Simulation summary

With HSE06@PBE, we obtain for the (11-20) surface of Rb2PdC2 [P-3m1] (10.7 Å film) a calculated band gap of 2.01 eV. Experimentally, Rb2PdC2 (P-3m1) has an optical gap of 2.77 eV (at the absorption edge's inflection point, at an unstated temperature, by diffuse reflectance, on a powder).
Calculations on an atomically thin sheet of ZrCl2 with HSE06@PBE yield a calculated band gap of 1.54 eV.
With PBE0@PBE, we obtain for InGa2Al2As5(010) [#8] (8.2 Å thick) a calculated band gap of 2.47 eV.
With LDA, we obtain for the (0001) surface of trigonal Te [P3121] (5.9 Å film) a calculated band gap of 0.49 eV. When bulk Te (P3121) is measured, the band gap is 0.33 eV (0 K).
With HSE06, we obtain for SnSi3C4(11-20) [#156] (6.4 Å thick) a calculated band gap of 1.66 eV.
Calculations on SnGeO4(100) [#113] (9.3 Å thick) with MS2 yield a calculated band gap of 1.80 eV.
With r²SCAN+rVV10+SOC, we obtain for cubic SrCl2(111) (4.0 Å thick) a calculated band gap of 5.74 eV. In experiments on bulk SrCl2 (Fm-3m), the band gap is 7.5 eV (Cl K and L2).
Calculations on an atomically thin sheet of ZnPbO2 with HSEsol yield a calculated band gap of 2.91 eV.
With GW (G0W0@LDA), we obtain for rhombohedral CsGeBr3 [R3m] a calculated band gap of 2.29 eV.
Calculations on an atomically thin sheet of Li3AlGa2S6 [#5] (thickness of 2 layers) with r²SCAN+D3(BJ)-ATM yield a calculated band gap of 2.82 eV.
Calculations on W2MoSi6 [#21] with HSE06 yield a calculated band gap of 0.36 eV.
Calculations on HfTaMoNb2C5 [#44] with PW91 yield a calculated band gap of 0.00 eV.
With PBEsol, we obtain for the (110) surface of half-Heusler TiPtGe [F-43m] (10.5 Å film) (remark: doubtful: the gap is so narrow that the bands may be crossed or inverted) a calculated band gap of 0.12 eV.
With PBEsol, we obtain for the (001) surface of KF [Fm-3m] (21.2 Å film) a calculated band gap of 5.38 eV. In experiments on bulk KF (rocksalt, Fm-3m), the band gap is 10.7 eV.
With HSE06@PBE, we obtain for MgTaNbO6(100) [#113] (9.5 Å thick) a calculated band gap of 4.84 eV.
With LDA, we obtain for the (100) surface of rutile-type ZrO2 [P42/mnm] (9.7 Å film) a calculated band gap of 3.85 eV. Experimentally, bulk ZrO2 (phase not stated) has a band gap of 5.8 eV.
With TPSS, we obtain for ZrTiO4 [#51] a calculated band gap of 2.15 eV. Experimentally, ZrTiO4 (alloy, Pbcn) has a band gap of 3.65 eV (diffuse reflectance at room temperature).
Calculations on TaSiC2(10-10) [#186] (11.1 Å thick) with PBE yield a calculated band gap of 0.00 eV.
With SCAN, we obtain for rock-salt CaO [Fm-3m] a calculated band gap of 4.20 eV. In experiments on CaO (Fm-3m), the band gap is 7.09 eV (rock-salt).
With LAK, we obtain for HfSiTe4(110) [#36] (3.8 Å thick) a calculated band gap of 1.75 eV.
With PW91, we obtain for MgHf2O5 [#63] a calculated band gap of 4.86 eV.
With PBE, we obtain for chalcopyrite CuGaSe2(110) (4.0 Å thick) a calculated band gap of 1.80 eV. Measurements on bulk CuGaSe2 (chalcopyrite, I-42d) find a band gap of 1.72 eV.
With PBE, we obtain for InCu3O2(100) [#3] (4.6 Å thick) a calculated band gap of 0.84 eV.
Calculations on 2H-AlP(10-10) (6.7 Å thick) with HSE06@PBE yield a calculated band gap of 2.67 eV. In the lab, bulk AlP (F-43m) shows a band gap of 2.45 eV (300 K, indirect absorption edge).